How well do first-principles methods describe Rb2Cu2TiS4 (P42/mcm)?

Lattice constant c. Calculations give 13.29 Å with r2SCAN, 13.13 Å with r2SCAN+D3, 13.32 Å with HSE06, 13.1 Å with PBEsol, 13.44 Å with PBE, 13.16 Å with optB88-vdW, 12.86 Å with LDA, 13.31 Å with PBE0, 13.58 Å with B3LYP, 13.21 Å with rVV10, 13.24 Å with r2SCAN0, 13.1 Å with revPBE+D3, 13.38 Å with LAK and 13.21 Å with r2SCAN+D4. In the lab it is 13.154 Å (153 K, X-ray diffraction) and 13.154 Å (153 K, diffraction).

Volume. Calculations give 21.78 Å³/atom with HSE06+D3, 22.97 Å³/atom with optB88-vdW, 23.09 Å³/atom with r2SCAN, 23.58 Å³/atom with PBE0, 23.12 Å³/atom with r2SCANh, 22.2 Å³/atom with PBEsol, 23.75 Å³/atom with PBE, 21.13 Å³/atom with LDA, 22.63 Å³/atom with optB86b-vdW, 22.43 Å³/atom with r2SCAN+D3, 23.78 Å³/atom with LAK, 23.64 Å³/atom with HSE06, 22.52 Å³/atom with HSEsol and 24.95 Å³/atom with revPBE. Measurements give 22.95 Å³/atom (153 K, diffraction).

Lattice constant a. Calculations give 5.757 Å with B3LYP, 5.64 Å with PBE, 5.593 Å with r2SCAN, 5.522 Å with PBEsol, 5.652 Å with HSE06, 5.553 Å with r2SCAN+rVV10, 5.783 Å with vdW-DF2, 5.692 Å with BEEF-vdW, 5.604 Å with optB88-vdW, 5.568 Å with MS2, 5.725 Å with revPBE, 5.646 Å with PBE0, 5.438 Å with LDA and 5.562 Å with revTPSS. Experiment gives 5.605 Å (153 K, X-ray diffraction).

Band gap. Calculations give 1.62 eV with optB86b-vdW, 1.76 eV with MS2, 1.65 eV with PBE, 3.34 eV with PBE0, on the r2SCAN structure, 1.81 eV with r2SCAN+rVV10, 1.60 eV with PBEsol, 1.61 eV with WC, 2.63 eV with HSE06, 1.85 eV with r2SCAN, 3.33 eV with PBE0, 3.11 eV with DD-r2SCANH with spin-orbit coupling, 1.62 eV with revTPSS, 1.53 eV with LDA and 1.93 eV with HLE17, on the r2SCAN structure. Experiment gives 2.19 eV (optical absorption).